Computed values

- monoclinic SnSrS₂ (1 0 0) (P2₁/c, monoclinic), outermost layer S, subsurface Sn and S, from the bulk band edges: r2SCAN+rVV10 ionization potential 5.62 eV
- rhombohedral CdHgSeS (R3m, rhombohedral), mercury-on-cadmium antisite (HgCd), in the growth environment that most promotes this defect: r2SCAN+rVV10 with HSE06 band edges defect formation energy at the valence band maximum (q = 0) 0.02 eV
- rhombohedral SrBaSeS (213̄4) (R3m, rhombohedral), outermost layer SrBaSeS, subsurface SrBaSeS, from the bulk band edges: HSE06 ionization potential 4.97 eV
- triclinic BaO₂F₃ (P1̄, triclinic): HSE06 calculated monolayer band gap 2.71 eV
- trigonal KCdZn₂B₂O₆F (0001) (P3̄1c, trigonal), outermost layer Zn, subsurface BO₃, from the bulk band edges: HSE06 electron affinity 2.38 eV
- YScAl4 (F-43m), (100) surface, ending in half a plane of Sc over 2 Al: r²SCAN average surface stress (fxx + fyy)/2 (positive in tension) 1.0 N/m
- trigonal TiHf₂Ba₃O₉ (011̄1) (P3̄m1, trigonal), outermost layer Hf₂TiO₆, subsurface Ba₃O₃, from the bulk band edges: HSE06 electron affinity 2.65 eV
- orthorhombic PdRhP (1 0 0) (Pnma, orthorhombic), outermost layer Pd, subsurface Rh: r²SCAN perpendicular relaxation of the outermost palladium atoms away from the slab's central plane -0.23 Å
- hexagonal BaZnBO₃F (P6̄, hexagonal), sulfur substitutional on fluorine (SF): HSE06 (+3/+1) charge transition level above the VBM 0.97 eV, (+3/+1) charge transition level below the CBM 4.50 eV, (+1/-1) charge transition level above the VBM 2.12 eV, (+1/-1) charge transition level below the CBM 3.36 eV
- rhombohedral NiBa₂TeO₆ (011̄2) (R3̄m, rhombohedral), outermost layer Ba, subsurface O: r2SCAN+U Ni magnetic moment (topmost sites, within atomic spheres) 1.64 Bohr magnetons
- monoclinic Al₂Te₅ (C2/m, monoclinic), iodine substitutional on tellurium (ITe), Wyckoff 4i, at 0.41 0 0.12 in direct coordinates: HSE06 (+1/-1) charge transition level above the VBM 1.12 eV, (+1/-1) charge transition level below the CBM 0.30 eV
- B2 NiGa (Pm-3m), (111) surface, ending in Ga over Ni: r²SCAN electron work function 4.75 eV
- monoclinic AgHfO₅P (1 1 0) (C2/c, monoclinic), outermost layer Ag (out of AgP), subsurface O, P (out of AgP) and O: r²SCAN perpendicular relaxation of the outermost silver atoms away from the slab's central plane -0.33 Å
- cubic Ti₄Fe₃CaO₁₂ (2 1 1) (Im3̄, cubic), outermost layer O, subsurface O and Fe₂Ti₂O₂, from the bulk band edges: HSE06 electron affinity 3.09 eV
- Y₀.₅Ga₁.₅O₃ (C2/m, monoclinic), randomly substituted solid solution: r²SCAN (remark: The cell didn't keep the structure that is given, since its atoms lie 0.33 Å (rms) from their sites, so its values are those of a distorted form) enthalpy of mixing 76.4 meV atom⁻¹, solid-solution interaction parameter W 1.018 eV per shared site, mass density 5.61 g/cm^3, excess volume relative to Vegard's law 3.5 %
- rhombohedral IrLaBa (R3̄m, rhombohedral): r2SCAN+rVV10 formation enthalpy -0.40 eV per atom
- trigonal ScSiTe₃ (P3̄1m, trigonal), arsenic substitutional on tellurium (AsTe), in the growth environment that most promotes this defect: r2SCAN+rVV10 with HSE06 band edges formation energy with the Fermi level at midgap 1.14 eV
- Mg₀.₁₃₃Ge₀.₈₆₇Te (R3m, rhombohedral), randomly substituted solid solution: r2SCAN+rVV10 volume per atom 27.0 Å3/atom
- monoclinic hafnium zirconate (HfZrO₄) (Pc, monoclinic), aluminum–tantalum complex (AlHf–TaHf), ordered alloy structure: r²SCAN (remark: the host may rearrange around Al_Hf–Ta_Hf(+2); the host may rearrange around Al_Hf(+1)) binding energy of the complex (isolated defects minus complex) for (Al_Hf–Ta_Hf) (q = +2) formed from Al_Hf (q = +1) + Ta_Hf (q = +1) 0.13 eV
- Cs2NaErCl6 (Fm-3m), Zr on Er's site: r2SCAN+rVV10 with HSE06 band edges ZPL for capture of a valence-band hole (initial charge state 0) 4.13 eV, E_rel (h⁺ capture at q = 0) 0.82 eV, mean phonon energy of the q → q + 1 hole-capture transition with q = 0 31 meV, lower bound on the electron–phonon coupling strength (Huang–Rhys S) for hole capture at defect charge 0 26.4, classical nonradiative hole-trapping barrier (defect charge 0 before capture) 3.31 eV, peak emission energy Eem for hole capture at charge 0 (if radiative) 3.31 eV
- tetragonal ZnSr₂Ge₂OS₆ (P4̄2₁m, tetragonal), neutral missing strontium atom (VSr), Sr-rich limit: r²SCAN change in net magnetic moment 0.0 Bohr magnetons
- Mg₀.₁₂₅Ni₀.₈₇₅MoO₄ (P2/c, monoclinic), randomly substituted solid solution: r2SCAN+U enthalpy of mixing 0.4 meV atom⁻¹, solid-solution interaction parameter W 0.020 eV per shared site, net spin magnetic moment per atom 0.00 Bohr magnetons per atom, mass density 5.57 g/cm^3, excess volume relative to Vegard's law -0.1 %
- zinc-blende carborundum, tin substitutional on carbon (SnC): r2SCAN with HSE06 band edges full width at half maximum of the emission band at 300 K for hole capture at charge 0 0.39 eV
- orthorhombic Bi₂Sr₂O₇ (0 0 1) (Imma, orthorhombic), outermost layer a half layer of O, subsurface a half layer of Sr₂Bi₂, a half layer of O and O, from the bulk band edges: r²SCAN electron affinity 5.62 eV
- Cd2ZnSe3 (Imm2), Se on Cd's site, in the growth that favours it most: r2SCAN+rVV10 with HSE06 band edges defect formation energy at the valence band maximum (q = +2) 1.08 eV, defect formation energy at the valence band maximum (q = +1) 1.16 eV, defect formation energy at the valence band maximum (q = 0) 1.60 eV, defect formation energy at the valence band maximum (q = -1) 3.31 eV, defect formation energy at the valence band maximum (q = -2) 4.74 eV
- orthorhombic GaMnBiO₅ (1 0 0) (Pbam, orthorhombic), outermost layer BiO₂, subsurface GaO₂: r2SCAN+U perpendicular relaxation of the outermost bismuth atoms away from the slab's central plane -0.26 Å, perpendicular relaxation of the outermost oxygen atoms away from the slab's central plane -0.02 Å
- tetragonal ZnCdMg₃₀O₃₂ (1 0 0) (P4/mmm, tetragonal), outermost layer Mg₈O₈, subsurface Mg₈O₈ and Mg₈O₈, from the bulk band edges: HSE06 ionization potential 5.46 eV
- monoclinic Al₂Ag₂Te₃Se (C2, monoclinic): r2SCAN+rVV10 with HSE06 band edges p-type pinning level above the valence band edge -0.08 eV, EC − EF at the n-type dopability limit 0.98 eV
- tetragonal Ru₂Ba₃O₇ (1 0 1) (I4/mmm, tetragonal), outermost layer a half layer of Ba, subsurface O, Ba and O: r²SCAN average surface stress (fxx + fyy)/2 (positive in tension) 1.9 N/m
- monoclinic bismuth tetratitanate (Bi₂Ti₄O₁₁) (C2/c, monoclinic): r²SCAN volume per atom 12.3 Å3/atom [experiment: volume 12.19 Å³/atom (diffraction)]
- orthorhombic Sn₂SeS (Pmc2₁, orthorhombic): r2SCAN+rVV10 monolayer thickness between outermost atomic centers 2.95 Å, center-to-center distance between adjacent layers in the bulk 5.67 Å, closest atomic contact between neighboring layers 3.34 Å
- tetragonal Mn3Ge (I4/mmm), (112) surface, ending in Mn3Ge over Mn3Ge: r²SCAN surface energy γ 1.35 J/m2